Within HSE06, monoclinic La4IrRh3Au2 (Cm) (+0.75% uniaxial strain along [100]) is found to have a N(E) within ~0.2 eV of EF of 0.434 states/eV per atom, a strain energy of 0.300 meV atom⁻¹ and a stress along the uniaxial loading direction (positive for tension) of 0.470 GPa. tetragonal cadmium orthogermanate (I4/mmm) was studied in LAK (remark: doubtful), where its mh* (harmonic average over directions) equals 1.663 m_e. Within r2SCAN, tetragonal magnesium molybdate (P4/nbm) is found to have a median photon energy of the optical transitions of 6.942 eV. Within r2SCAN, tetragonal FePt4Zn (P4/mmm) (-1.5% biaxial strain in the (001) plane) is found to have a magnetic moment per atom of 0.7 Bohr magnetons per atom. Within r2SCAN, tetragonal VBAsO (P4/nmm) is found to have a N(E) within ~0.2 eV of EF of 0.320 states/eV per atom, a spin polarization near the Fermi level of 82.81 % and a maximum local spin moment of 2.341 μB. Within HSE06, monoclinic ReMo2Te6 (C2/m) is found to have a N(E) within ~0.2 eV of EF of 0.427 states/eV per atom. monoclinic silicon(IV) oxide (Cc) (+4.5% shear strain between [010] and [001]) was studied in GLLB-SC, where its electron effective mass m* equals 0.61 m_e. In experiments on SiO2 (amorphous), the electron mass is 0.5 m_e (film, tunnelling effective mass, thermally grown thin oxide, Fowler-Nordheim tunnelling). Within LDA, SnCu3O4 (Pc) is found to have a magnetic moment per atom of 0.1 Bohr magnetons per atom. cubic CrMn2Co (Fm-3m) was studied in MS-PBEl (remark: doubtful), where its volume equals 12 Å³/atom. Within HSE06, LaPd5 (F-43m) (on the lattice of LaCu5) is found to have a Poisson's ratio (Voigt–Reuss–Hill average) of 0.388, a longitudinal sound velocity vl (polycrystalline) of 5.173 km/s, a polycrystalline shear wave velocity of 2.213 km/s and a Debye temperature from elastic wave velocities of 296.9 K. tetragonal PdPt4Ni3 (I4/mmm) (+1.5% biaxial strain in the (110) plane) was studied in PBEsol, where its N(E) within ~0.2 eV of EF equals 1.526 states/eV per atom, its spin polarization near the Fermi level equals -37.31 %, its maximum local spin moment equals 0.760 μB, its strain energy equals 7.141 meV atom⁻¹ and its average in-plane stress (tensile positive) equals 5.758 GPa. triclinic C6H12N2PdS4 (P-1) (at 6 GPa) was studied in LDA, where its calculated band gap Eg equals 1.9 eV. HfAgZn2 (Fm-3m) was studied in PET-OMat-S (machine-learned potential), where its formation enthalpy equals -0.1 eV atom⁻¹. A15 Cr3Ir (+1.5% biaxial strain in the (001) plane) was studied in LDA, where its N(E) within ~0.2 eV of EF equals 1.530 states/eV per atom. trigonal Mo2W2S7Te (P3m1) (+1.6% uniaxial strain along [11-20], other dimensions held) was studied in rev-vdW-DF2, where its calculated Eg (direct) equals 0.973 eV. Within SCAN+rVV10, orthorhombic GaSBr (Amm2) is found to have an electron effective mass m* of 0.31 m_e. Within HSE06, monoclinic Ga2GeO5 (C2/c) is found to have a calculated band gap Eg of 3.4 eV. Within r2SCAN, chalcopyrite cadmium silicon diphosphide is found to have a volume of 21 Å³/atom. orthorhombic Sb2GaPAs2 (Imm2) was studied in MACE-MPA-0 (machine-learned potential) (remark: doubtful: it relaxed to a cell whose proportions differ from the given one's by over 8%), where its volume equals 29 Å³/atom. A15 triniobium aluminide (at 4.5 GPa) was studied in HSE06, where its N(E) within ~0.2 eV of EF equals 1.200 states/eV per atom. Within r2SCAN, monoclinic BaSrBi4O8 (Cm) (remark: doubtful) is found to have a mh* (harmonic average over directions) of 1.879 m_e. orthorhombic Ga4BPAs4 (Imm2) (+2% biaxial strain in the (100) plane) was studied in HSE06, where its volume equals 21 Å³/atom. trigonal K2PbMnV2O8 (P-3m1) was studied in PBEsol+U, where its magnetic moment per atom equals 0.4 Bohr magnetons per atom. Within PBEsol, tetragonal Sc4Mn4PbSi3 (I4mm) (no spin) is found to have a volume of 16 Å³/atom. tetragonal LiNbIrAl (P-42m) (-1.6% biaxial strain in the (100) plane) was studied in PET-MAD-S 1.6 (machine-learned potential), where its strain energy equals 3.544 meV atom⁻¹ and its average in-plane stress (tensile positive) equals -2.408 GPa. Within PBEsol, Hf3V2C2N3 (R3m) is found to have a ρ_calc of 11.09 g/cm³, an average nearest-neighbor distance of 2.169 angstrom, a lattice constant a of 3.130 angstrom, a c-axis lattice parameter of 37.24 angstrom and an avg. NN distance at the V site (6 neighbors) of 2.141 angstrom. Within TM, cubic RhPtAgAl (F-43m) (at 10 GPa) is found to have a N(E) within ~0.2 eV of EF of 0.579 states/eV per atom and a Fermi-surface average of vF of 4.436 10⁵ m/s. ZrSe3 (Cmcm) (at 2 GPa) was studied in rev-vdW-DF2, where its volume equals 22 Å³/atom. In experiments on ZrSe3 (P21/m) at ambient pressure, the volume is 23.74 Å³/atom (diffraction). Within r2SCAN-L, rhombohedral CdZn5S4Te2 (R3) is found to have a formation enthalpy of -0.8 eV atom⁻¹. orthorhombic Ca2AgAuAs2 (Amm2) was studied in MS1 (remark: doubtful: it includes the strain energy of another functional's geometry), where its formation enthalpy equals -0.9 eV atom⁻¹. Within PBEsol, tetragonal Co5Ga4Al (P4/mmm) (-1.5% uniaxial strain along [110]) is found to have a calculated band gap Eg of 0.0 eV. monoclinic elemental silicon (C2/m) was studied in Stillinger-Weber (force field), where its volume equals 21 Å³/atom. In experiments on Si (Fd-3m), the volume is 20.02 Å³/atom (300 K, diffraction).